Formula & Space group & System & Functional & Remark & Result & experiment \\
\hline
ZrSnTe4 & P3m1 & neutral O interstitial, 24-atom cell, from the pure elements & PBE+D3(BJ) & - & formation energy E_f -2.67 eV & - \\
PdPt2Ni3Ge2Si & Pm & - & PBE & - & D(E) averaged from about 0.4 eV below to about 0.4 eV above E_F 0.307 states/eV per atom; alloy formation enthalpy from the Pm parent compounds Pt3Ni3Ge2Si and Pd3Ni3Ge2Si -13.09 meV per atom & - \\
HfZrN & Pmn21 & (1 0 0) slab, 8.1 Å thick film & PBEsol & - & D(E) averaged from about 0.2 eV below to about 0.2 eV above E_F 0.795 states/eV per atom & - \\
In2PAs & P3m1 & (11-20) surface, 4.2 Å film & revPBE & - & electron affinity (EA) 3.26 eV & - \\
scheelite-type LuVO4 & I41/a & - & PBE+U & - & calculated energy band gap 2.82 eV & LuVO4 (I41/amd): band gap 3.76 eV (optical absorption) \\
AlSb & P3m1 & neutral antimony vacancy (VSb), (0001) biaxial strain ε = +1%, 36-atom cell, Al-rich limit & PBE & - & formation energy E_f 3.17 eV & - \\
Hf2N2S & P63/mmc & (11-20) slab, 3.6 Å thick film & PET-OMAD-S (machine-learned potential) & - & surface energy 1.54 J m-2 & - \\
Ti2CSn MAX phase & - & niobium replacing titanium (NbTi), +1.6% biaxial strain in the (0001) plane (indexed on the ordered cell), 1 in 16 & optB88-vdW & doubtful: it includes the strain energy of another functional's geometry & substitution energy 0.62 eV & - \\
orthorhombic OsB2 & - & (1 0 0) slab, 8.6 Å thick film & r2SCAN+rVV10 & - & D(E) averaged from about 0.2 eV below to about 0.2 eV above E_F 0.226 states/eV per atom & - \\
RhCuAg2 & Cmmm & - & revTPSS & doubtful: it includes the strain energy of another functional's geometry & heat of formation 0.20 eV per atom & - \\
Cu4InGa3O8 & C2/m & - & r2SCAN+D4 & - & calculated widest band gap in the vicinity of the Fermi level 1.196 eV; calculated E_LUMO − E_HOMO 1.196 eV & - \\
Sc3In2N5 & Immm & - & PET-OMAD-S (machine-learned potential) & - & heat of formation -1.16 eV per atom & - \\
Li4PH & I41/a & (0 0 1) slab, 9.0 Å thick film & HSE06@PBE & - & calculated energy band gap 2.18 eV & - \\
CoAlO3 & R-3 & - & PBEsol & - & calculated minimum direct band gap 1.178 eV & - \\
Sb3GaSe2Te4 & Cm & - & PBEsol & doubtful: it includes the strain energy of another functional's geometry & heat of formation -0.20 eV per atom & - \\
TiCo & Pm-3m & (1 1 0) slab, 10.4 Å thick film & r2SCAN & doubtful & work function φ 4.17 eV & - \\